## Ag3Mn3Na3STe5 (P3), well-separated dopants
r2SCAN results
remark: not the ground state
calculated maximum bandgap in the neighbourhood of the Fermi energy: 0.737 eV
calculated highest occupied to lowest unoccupied eigenvalue gap: 0.737 eV

## PbSe2Sn (P2/m), point defect S_Se (site 4 of 4), 1 of 16 replaced
PBEsol results
energy of substitution: -0.02 eV

## Fe2LaNP (Cmcm), (100) surface plane, 7.5 Å thick film
PBEsol results
average DOS within approximately ±0.2 eV of the Fermi level: 0.912 states/eV per atom

## BCs3P2 (C2/c)
r2SCAN results
lattice parameter a: 9.875 Å
lattice parameter b: 9.733 Å
length of lattice vector c: 9.922 Å
volumetric mass density: 3.491 g/cm³
average nearest-neighbor distance: 2.615 Å
lattice parameter β (conventional cell): 109.8 deg
experiment: a = 9.834, b = 9.674, c = 9.859 Å (on the paper's own axes); BCs3P2 (monoclinic): density = 3.548 g/cm³ (single crystal, X-ray density)

## Ag2Cl3Na (I4/mmm), (100) surface plane, 7.8 Å thick film
HSE06 results
surface energy γ: 0.27 J/m²

## C2Hf4SbTe (P-6m2), point defect Si_C, 1 of 8 replaced
HSE06 results
average DOS within approximately ±0.4 eV of the Fermi level: 0.272 states/eV per atom

## BBaSe4Y (P2_1/m), point defect I_Se (site 1 of 3), 1 of 16 replaced
mBEEF results
remark: doubtful: it includes the strain energy of another functional's geometry
energy of substitution: 0.99 eV

## vacancy-ordered double perovskite Rb2PtCl6 (Fm-3m), Cs substituting for Rb, 1 in 8
r2SCAN+D3(BJ) results
remark: doubtful: it includes the strain energy of another functional's geometry
energy of substitution: -0.10 eV

## AsH4NaO5 (P2_1/m), point defect N_O (next to 1 As and 3 H), doped with 5% nitrogen
HSE06 results
remark: doubtful: the cells may differ in a second way, such as a distortion that only some of them made, so their differences needn't come from the stated change
calculated maximum bandgap in the neighbourhood of the Fermi energy: 4.111 eV
calculated highest occupied to lowest unoccupied eigenvalue gap: 1.447 eV
maximum site-projected spin moment: 0.549 Bohr magnetons

## AgAu4Sn (C2/m)
r2SCAN results
lattice parameter a: 5.129 Å
lattice parameter b: 8.935 Å
length of lattice vector c: 5.073 Å
volumetric mass density: 15.27 g/cm³
average nearest-neighbor distance: 2.939 Å
average distance d_avg from Sn to the 12 nearest atoms: 2.965 Å

## ordered In0.25Ga0.75P0.75As0.25 (R3m), point defect As_In×, relative to the pure elements, supercell of 32 atoms
PET-OMAD-S (machine-learned potential) results
defect formation enthalpy ΔH_f: 1.04 eV

## S8Sn3Ta (P-3m1), point defect V_S× (site 1 of 4), relative to the pure elements, supercell of 36 atoms
r2SCAN+D3(BJ) results
defect formation enthalpy ΔH_f: 2.89 eV